{"compound": "Ga2In2STe3", "space_group": "P3m1", "system": "+1.5% isotropic strain within the (0001) plane", "method": "r2SCAN+D3(BJ)", "strain energy [meV per atom]": 3.611, "average in-plane stress (tensile positive) [GPa]": 1.224}
{"compound": "MoWS3Te", "space_group": "P3m1", "method": "rVV10", "remark": "without LO-TO splitting", "highest optical phonon frequency at Γ [1/cm]": 426}
{"compound": "cubic BaF2", "system": "-1.6% isotropic strain within the (110) plane", "method": "optB88-vdW", "average volume per atom [Å3/atom]": 19.4, "lab value": "unstrained BaF2 (Fm-3m): volume = 19.86 Å³/atom (diffraction)"}
{"compound": "GaNiMo2", "space_group": "F-43m", "method": "PBEsol", "minimum optical phonon frequency ω_min at the Γ point (imaginary modes negative) [1/cm]": 142.4}
{"compound": "CuMoTi", "space_group": "P4/nmm", "system": "-1.5% isotropic strain within the (100) plane", "method": "LDA", "average DOS within approximately ±0.2 eV of the Fermi level [states/eV per atom]": 0.534}
{"compound": "AlCuCOCl4", "space_group": "P-1", "system": "+0.5% uniaxial strain parallel to [100]", "method": "PET-OMat-S+D3(BJ) (machine-learned potential)", "average volume per atom [Å3/atom]": 22.9, "lab value": "unstrained AlCuCOCl4 (P-1): volume = 24.41 Å³/atom (298 K, diffraction)"}
{"compound": "Cd3PBrI2", "space_group": "Pm", "method": "PET-MAD-S 1.6+D3(BJ) (machine-learned potential)", "ΔEf [eV/atom]": -0.72}
{"compound": "Li4RbCsBr6", "space_group": "C2/m", "method": "PBEsol", "calculated smallest direct gap [eV]": 4.224}
{"compound": "AgPt8", "space_group": "I4/mmm", "system": "same cell size and shape as Pt8Cu", "method": "GFN1-xTB (tight binding)", "remark": "without LO-TO splitting", "highest optical phonon frequency at Γ [1/cm]": 167}
{"compound": "MoWY2", "space_group": "P4mm", "method": "LDA", "average volume per atom [Å3/atom]": 21.5}
{"compound": "GeSi7", "space_group": "Cm", "system": "-1.6% isotropic strain within the (001) plane", "method": "PET-OMAD-S (machine-learned potential)", "average volume per atom [Å3/atom]": 19.9}
{"compound": "Al4GeSb2Te", "space_group": "I-42m", "method": "MACE-MPA-0 (machine-learned potential)", "bulk modulus B [GPa]": 52}
{"compound": "AlKO2", "space_group": "Pna21", "method": "r²SCAN", "remark": "without LO-TO splitting", "highest optical phonon frequency at Γ [1/cm]": 915}
{"compound": "Nb2TaAs5", "space_group": "Cmc21", "method": "PET-OMat-S (machine-learned potential)", "minimum optical phonon frequency ω_min at the Γ point (imaginary modes negative) [1/cm]": 38.87}
{"compound": "Cd4SSe2Te", "space_group": "Amm2", "method": "PET-OMat-S+D3(BJ) (machine-learned potential)", "bulk modulus B [GPa]": 48}
{"compound": "BiZn4TeSBr", "space_group": "I-4m2", "method": "r2SCAN+SOC", "average DOS within approximately ±0.2 eV of the Fermi level [states/eV per atom]": 0.256}
{"compound": "Mo3TaW2", "space_group": "P2/m", "system": "same cell size and shape as Ti2TaMo3", "method": "LDA", "average DOS within approximately ±0.2 eV of the Fermi level [states/eV per atom]": 0.440}
{"compound": "Sn7Si", "space_group": "R3m", "method": "PET-OMat-S (machine-learned potential)", "remark": "without LO-TO splitting", "highest optical phonon frequency at Γ [1/cm]": 301}
{"compound": "rhombohedral LaAlO3", "space_group": "R-3c", "system": "-1.6% uniaxial strain along [0001]", "method": "r²SCAN", "average volume per atom [Å3/atom]": 10.8, "lab value": "unstrained LaAlO3 (R-3c): volume = 10.85 Å³/atom (diffraction)"}
{"compound": "GeNH6F", "space_group": "R3m", "method": "PET-OMAD-S+D3(BJ) (machine-learned potential)", "average volume per atom [Å3/atom]": 9.8}
{"compound": "Sn5C3Ge2", "space_group": "I-4m2", "method": "HSE06", "calculated band gap [eV]": 0.00}
{"compound": "CuCsC2", "space_group": "P42/mmc", "method": "r2SCAN+D3(BJ)", "average volume per atom [Å3/atom]": 27.4}
{"compound": "L10 CoPt", "space_group": "P4/mmm", "system": "+1.2% uniaxial strain along [110]", "method": "r2SCAN+SOC", "average DOS within approximately ±0.2 eV of the Fermi level [states/eV per atom]": 0.800, "maximum local spin moment [μB]": 2.146, "maximum absolute site-resolved orbital moment m_orb [μB]": 0.070, "lab value": "CoPt (P4/mmm): ordered moment = 1.7 μB (for Co, on a powder)"}
{"compound": "BaAs2B2O7", "space_group": "R32", "method": "LDA", "remark": "doubtful: it includes the strain energy of another functional's geometry", "ΔEf [eV/atom]": -2.47}
{"compound": "InAlSe2", "space_group": "R3m", "method": "r²SCAN", "G_VRH [GPa]": 28.50, "Young's modulus E in the Hill approximation [GPa]": 71.71, "stiffness matrix element C11 [GPa]": 94.94, "stiffness matrix element C12 [GPa]": 32.92, "stiffness matrix element C13 [GPa]": 24.64, "stiffness matrix element C33 [GPa]": 91.26}
{"compound": "Ru3TiC", "space_group": "Pm-3m", "method": "PBEsol", "average DOS within approximately ±0.2 eV of the Fermi level [states/eV per atom]": 0.269, "G_VRH [GPa]": 186.3, "Young's modulus E in the Hill approximation [GPa]": 461.6, "stiffness matrix element C11 [GPa]": 618.4, "stiffness matrix element C12 [GPa]": 132.4, "stiffness matrix element C44 [GPa]": 155.8}
{"compound": "LaBa2SbO6", "space_group": "C2/m", "system": "same cell size and shape as Ba2LaBiO6", "method": "HSE06+BSE", "remark": "doubtful", "binding energy of the lowest Q = 0 exciton [eV]": 0.837, "589 nm refractive index with excitonic contributions included": 2.042}
{"compound": "AlMoNbTa", "space_group": "P4mm", "method": "r²SCAN", "average volume per atom [Å3/atom]": 16.8}
{"compound": "PdAg", "space_group": "P-6m2", "method": "RPA@r2SCAN", "ΔEf [eV/atom]": -0.07}
{"compound": "rock salt SnSe", "space_group": "Fm-3m", "system": "-1.5% uniaxial strain parallel to [111]", "method": "PBEsol", "a [angstrom]": 5.932, "ρ [g/cm³]": 6.291, "mean nearest-neighbour distance [angstrom]": 2.966, "minimum distance from Se to its nearest neighbors [angstrom]": 2.966, "maximum distance from Se to its first-shell neighbors [angstrom]": 2.966, "average lateral strain [%]": 0.537, "lab value": "unstrained SnSe (NaCl type, Fm-3m): a = 6.023 Å; unstrained SnSe (orthorhombic distorted rock salt, Pnma): density = 6.18 g/cm³ (300 K)"}
{"compound": "layered hexagonal MoMgN2", "method": "DD-r2SCANH", "calculated band gap [eV]": 1.25}
{"compound": "RuZr2Ta2", "space_group": "I4/mmm", "method": "HSE06", "average DOS within approximately ±0.2 eV of the Fermi level [states/eV per atom]": 0.750}